DFT results

r²SCAN+D4 run on Cs₅H₃F₂ (C2/m, no. 12), -1.2% (001) biaxial strain finished: strain energy = 0.777 meV/atom, direction-averaged in-plane stress σ_ip (positive for tension) = -0.361 GPa
HISS run on MgInZr₈Ag₂ (I4/mmm, no. 139), lattice fixed to that of MgInZr₈Cu₂ finished: computed band gap = 0.0 eV
HSE06+BSE run on CsIO₃ (cesium iodate) (Pmn2₁, no. 31) finished: binding energy of the first direct exciton = 1.058 eV, energy of the lowest optically active exciton = 3.422 eV, refractive index at 589 nm including excitonic effects = 1.913
PBEsol run on AlLa2Y (I-4m2) finished: ρ × λ parallel to the c axis = 13.97 10⁻¹⁶ Ω m²
HSE06 run on Cr3N (P6322), -4.5% biaxial strain in the (0001) plane finished: lowest optical phonon frequency at Γ (imaginary shown as negative) = 72.61 cm-1
LDA+SOC run on Nb₄CP₂N (P3̄m1, no. 164) finished: near-Fermi-level density of states (DOS, window half-width ≈ 0.2 eV) = 0.449 states/eV per atom
r2SCAN run on InAl₅As₆ (P3m1, no. 156) finished: formation energy per atom = -0.6 eV per atom
r²SCAN+rVV10 run on BiSb₃Te₆ (Cm, no. 8) (remark: doubtful: it includes the strain energy of another functional's geometry) finished: formation energy per atom = -0.1 eV per atom
PBEsol run on YLu₃Zr₂P₆ (Amm2, no. 38), +1.5% (010) biaxial strain finished: near-Fermi-level density of states (DOS, window half-width ≈ 0.4 eV) = 0.270 states/eV per atom, strain energy = 7.904 meV/atom, direction-averaged in-plane stress σ_ip (positive for tension) = 4.132 GPa
r2SCAN run on CaV2O6 (C2/m), -4.5% biaxial strain in the (001) plane, other dimensions held finished: lowest optical phonon frequency at Γ (imaginary shown as negative) = 100.6 cm-1, ⟨ε_∞⟩ = 3.991, long-wavelength index of refraction (isotropic average) = 1.998
HSE06+D3 run on AlBr₂I (P1̄, no. 2), at 6 GPa finished: computed smallest direct gap = 3.874 eV
PET-OMat-S+D3(BJ) (machine-learned potential) run on delafossite CuGaO2 (R-3m) finished: cell volume per atom = 11 A^3/atom [observed: volume = 11.32 Å³/atom (diffraction)]
vdW-DF-cx run on Cd2Si2PAs3 (C2) (remark: doubtful: it includes the strain energy of another functional's geometry) finished: formation energy per atom = -0.1 eV per atom
AM05 run on GaAl₃BAs₅ (R3m, no. 160), -2.25% (0001) biaxial strain finished: computed smallest direct gap = 0.350 eV
RPA@r²SCAN run on PSeCl (P2₁/m, no. 11) (remark: doubtful: it includes the strain energy of another functional's geometry) finished: formation energy per atom = -0.2 eV per atom
SevenNet-l3i5 (machine-learned potential) run on PdGeS₄ (P2/m, no. 10) (remark: doubtful: it includes the strain energy of another functional's geometry) finished: formation energy per atom = -0.2 eV per atom
PBEsol run on TaZnSi2 (P4/mmm) finished: lowest optical phonon frequency at Γ (imaginary shown as negative) = 69.85 cm-1
MACE-MPA-0+D3(BJ) (machine-learned potential) run on CuBO₂ (C2/c, no. 15) finished: maximum zone-centre phonon frequency ω_max of the modelled cell = 1035 cm-1
PBEsol+DMFT run on CoPS (P213) finished: maximum PM-phase persistent d-shell moment = 0.055 μB, largest instantaneous d-shell magnetic moment = 1.313 μB
r2SCAN run on PtAu₅ (Cmmm, no. 65), -1.2% (100) biaxial strain finished: computed band gap = 0.0 eV
vdW-DF2 run on PdCoO₂ delafossite finished: near-Fermi-level density of states (DOS, window half-width ≈ 0.2 eV) = 0.237 states/eV per atom, average Fermi velocity = 3.778 10⁵ m/s
LDA run on Pb₃SnTe₄ (C2/m, no. 12) (remark: doubtful) finished: CBM effective mass = 0.11 m0
r2SCAN run on post-perovskite MgGeO3 (Cmcm), -0.5% biaxial strain in the (100) plane finished: strain energy = 0.683 meV/atom, direction-averaged in-plane stress σ_ip (positive for tension) = -2.431 GPa
PBEsol run on B2AsP (Cm) finished: maximum zone-centre phonon frequency ω_max of the modelled cell = 768.0 cm-1, mixing energy relative to BAs and BP in the P63mc structure = 14.42 meV/atom
r2SCAN run on NiAl4 (R-3m) (remark: without LO-TO splitting) finished: top zone-centre optical mode = 347 cm-1
r2SCAN run on BaSr₂SnC (P4/mmm, no. 123) finished: ρ × λ parallel to the c axis = 9.444 10⁻¹⁶ Ω m²
PBEsol run on Rb₂HgSnTe₄ (I4̄2m, no. 121) (remark: doubtful: the gap is so narrow that the bands may be crossed or inverted) finished: computed band gap = 0.1 eV
r2SCAN run on AcHgO6I (P312) (remark: without LO-TO splitting) finished: top zone-centre optical mode = 708 cm-1
HSEsol run on CdSnS₂ (P4/mmm, no. 123), lattice fixed to that of CdPbS₂ finished: near-Fermi-level density of states (DOS, window half-width ≈ 0.2 eV) = 0.132 states/eV per atom
r2SCAN run on CaCdHf2O6 (Imm2) finished: formation energy per atom = -3.2 eV per atom
MACE-MPA-0 (machine-learned potential) run on CaCuGeH (P4/nmm, no. 129) (remark: without LO-TO splitting) finished: top zone-centre optical mode = 834 cm-1
r²SCAN+rVV10 run on Al2Ga3Sb2As3 (Cm) finished: computed band gap = 0.9 eV